- zinc-blende ZnSe [F-43m], (110) surface, 4.0 Å film: GGA-PBEsol ionization potential 5.8 eV [expt.: ionisation energy = 6.82 eV ((110) face)]
- Ba2LaNbO6 [C2/m, monoclinic], (010) surface plane, t_film = 9.2 Å: GGA-PBE ionization potential 5.0 eV
- ordered Hg0.4Zn0.6S0.8Se0.2 [Imm2, orthorhombic], (010) surface plane, t_film = 5.9 Å: LDA ionization potential 5.4 eV
- wurtzite aluminum antimonide, (11-20) surface plane, t_film = 4.4 Å: PBE+D3 ionization potential 5.3 eV [expt.: AlSb (F-43m): ionisation energy = 5.2 eV]
- GeSiP2 [Cm], sheet, 3 layers: PBE+D3 (remark: doubtful) ionization potential 4.7 eV
- Zn3SO2 [Cmc21, orthorhombic], (110) surface plane, t_film = 5.2 Å: PBE0@PBE ionization potential 7.8 eV
- Cs2TiCl3Br3 [R3m, rhombohedral], (11-20) surface plane, t_film = 7.4 Å: HSE06 ionization potential 7.3 eV
- β-silicon nitride, (0001) surface plane, t_film = 4.3 Å: RPBE+D3 ionization potential 5.5 eV
- WSeTe, sheet: GGA-PBEsol (remark: doubtful) ionization potential 5.3 eV
- rhombohedral bismuth triiodide, 2D sheet, 2-layer stack: PBE+D3(BJ) ionization potential 6.4 eV [expt.: BiI3 (R-3): ionisation energy = 6.3 eV (film, ultraviolet photoelectron spectroscopy)]
- ordered CdSe0.5Te0.5 [P3m1, trigonal], (11-20) surface plane, t_film = 6.7 Å: GGA-PBEsol ionization potential 5.6 eV
- ordered Sn0.5Si0.5C [R3m, rhombohedral], (11-20) surface plane, t_film = 10.0 Å: HSE06 ionization potential 5.5 eV
- TiSnSe4 [Imma, orthorhombic], (110) surface plane, t_film = 7.8 Å: GGA-PBE ionization potential 5.7 eV
- Sb2Te3 [R-3m], sheet, 1 layer: PBEsol+D3(BJ) ionization potential 5.0 eV
- ordered Ta0.5Nb0.5As0.5P0.5 [Imm2, orthorhombic], (010) surface plane, t_film = 3.4 Å: r²SCAN ionization potential 5.0 eV
- magnesium oxide (MgO), (110) slab, t ≈ 10 Å, outermost Mg atoms replaced with Zn: HSE06 ionization potential 6.7 eV
- Na3VO4 [I-42m], (100) surface, 12.5 Å film: r²SCAN ionization potential 5.6 eV
- CdI2-type tin diselenide, 2D sheet, 2-layer stack: PBEsol+D3(BJ)+SOC ionization potential 5.9 eV
- ordered In0.2Ga0.4Al0.4As [Cm, monoclinic], (010) surface plane, t_film = 8.2 Å: r²SCAN ionization potential 5.4 eV
- CdInAlO4 [R3m, rhombohedral], (11-20) surface plane, t_film = 5.0 Å: GGA-PBEsol ionization potential 5.7 eV
- Ga2AlAs2Sb [I-4m2], (100) surface, 8.4 Å film: GGA-PBE ionization potential 4.8 eV
- Sr2PbO4-type cadmium stannate, (010) surface plane, t_film = 5.0 Å: GGA-PBEsol ionization potential 5.7 eV
- HfGeO4 [I41/a], (001) surface, 7.8 Å film: HSE06@PBE ionization potential 8.9 eV
- BC2N [P2221, orthorhombic], (110) surface plane, t_film = 12.8 Å: MS2 ionization potential 5.6 eV